Calculated properties

Al4N3P (P-43m) / PBEsol / arithmetic mean of the Voigt and Reuss shear moduli 82.04 GPa / modulus of elasticity (Hill average) 209.3 GPa / elastic constant C11 223.9 GPa / elastic constant C12 121.0 GPa / elastic constant C44 112.1 GPa / VRH Poisson's ratio 0.275
WNbS3Te (P3m1) / r²SCAN+rVV10 / N(E) within ~0.2 eV of EF 0.837 states/eV per atom
Hf3Cr2In3 (P63/mcm) / PBE / largest local magnetic moment (spin contribution) 2.860 μ_B
Tm2Ni5B4 (Fmmm) / PBE / formation energy per atom -0.45 eV atom⁻¹
ZnNi2O4 (Imma) / PBEsol / computed bandgap 0.00 eV
W3MoSe8 (Pmm2), (010) plane strained biaxially by +3% / GFN1-xTB (tight binding) / hole effective mass mh* harmonically averaged over directions 0.618 m0 / ΔE vs. the undeformed cell 19.13 meV/atom / mean biaxial stress (tension positive) 5.128 GPa
VMnFe4 (P-6m2), (0001) plane strained biaxially by +3% / rev-vdW-DF2 (remark: doubtful: the average over energy may be far from the value at the Fermi level itself, and can even change the other way) / N(E) within ~0.4 eV of EF 1.365 states/eV per atom / spin polarisation near the Fermi level -2.00 %
rhombohedral bismuth selenide, (0001) plane strained biaxially by +3% / PBE+D3(BJ) / lowest zone-centre optic mode frequency (negative when imaginary) 42.15 1/cm
Sn2S3Se (P3m1), (0001) plane strained biaxially by +1% / PBE+D3(BJ) / a-axis length 3.743 Å / lattice parameter c 11.57 Å / ρ 4.881 g/cc / mean nearest-neighbour distance 2.619 Å / distance from sulfur to the closest atom in its first coordination shell 2.600 Å / distance from S to its farthest first-shell neighbor 2.607 Å
Ta2TiC3 (P-3m1), (11-20) plane strained biaxially by -0.75% / PBE / computed bandgap 0.00 eV
Pb3ZrTi2O9 (Cmm2), +4.5% shear deformation between [010] and [100] / HSEsol / computed bandgap 3.49 eV
ThPd2Ge2 (I4/mmm) / PBEsol / average volume per atom 18.5 Å³/atom
Ga2PSb (R3m) / LDA / N(E) within ~0.2 eV of EF 0.044 states/eV per atom
In2TeSe, sheet, +1.5% biaxial strain in its plane / SevenNet-0 (machine-learned potential) / ΔE vs. the undeformed cell 2.796 meV/atom / average in-plane stress (tensile positive) 0.745 N/m
cubic strontium chloride, (001) plane strained biaxially by +1% / PBEsol / hole effective mass mh* harmonically averaged over directions 1.003 m0 / ΔE vs. the undeformed cell 1.348 meV/atom / mean biaxial stress (tension positive) 0.801 GPa
RbKAu2 (Fm-3m) / MACE-MPA-0 (machine-learned potential) / average volume per atom 34.6 Å³/atom
bismuth monotelluride (Fm-3m), (110) plane strained biaxially by +0.5% / TPSS / N(E) within ~0.2 eV of EF 0.833 states/eV per atom
Ga3N2P (P3m1) / PBE / N(E) within ~0.2 eV of EF 0.075 states/eV per atom
AlInGa2O6 (R3) / SevenNet-l3i5 (machine-learned potential) / formation energy per atom -2.01 eV atom⁻¹
Cd3HgZnSe5 (P1), Cm ordering, 33% unlike pairs / Stillinger-Weber (force field) / average volume per atom 26.7 Å³/atom
LuH3O3 (P63) / PBEsol / εs 19.8
hexagonal niobium disilicide / LDA / average volume per atom 14.2 Å³/atom; vs experimental value: volume = 14.60 Å³/atom (diffraction)
sinoite (disilicon dinitride oxide), pressure: 15 GPa / PBE / distance from N to its farthest first-shell neighbor 1.709 Å / volumetric change -12.71 %
Ge4S7Se (R3m) / SevenNet-l3i5 (machine-learned potential) / average volume per atom 20.5 Å³/atom
Zn4Te3S (Cc), P1 ordering, 42% unlike pairs / PBEsol / average volume per atom 25.4 Å³/atom
InGaAlAs3 (P63mc) / r2SCAN / elastic constant C13 31.23 GPa / elastic constant C33 147.5 GPa / elastic constant C44 30.70 GPa / VRH Poisson's ratio 0.263 / Vickers hardness (empirical model) 5.720 GPa / polycrystalline longitudinal elastic wave velocity vl 4.901 km/s
TlGaSb2 (P4/mmm) / PBEsol / ρ 8.486 g/cc / mean nearest-neighbour distance 3.068 Å / a-axis length 3.792 Å / lattice parameter c 7.043 Å / mean bond length between the Sb site and its 13 nearest neighbours 3.372 Å
NiPS3 (C2/m), +1% biaxial strain in the (001) plane / SCAN / net magnetic moment μ 0.00 μB/atom
Ta2CrFe3 (Cmcm) / PBE / a-axis length 4.838 Å / lattice parameter b 8.130 Å / lattice parameter c 7.932 Å
V2TaNbO8 (Pm), spins alternating (010) planes / r²SCAN+rVV10 (remark: doubtful: it includes the strain energy of another functional's geometry) / energy difference E − EFM (reference initialized as FM) 211.3 meV per V atom
NbSnS4, sheet / PBE / a-axis length 3.569 Å / lattice parameter b 6.503 Å / mean nearest-neighbour distance 2.477 Å / thickness excluding van der Waals radii 2.940 Å
Ca2BiTaO6 (I4/m) / PBE / hole effective mass mh* harmonically averaged over directions 0.488 m0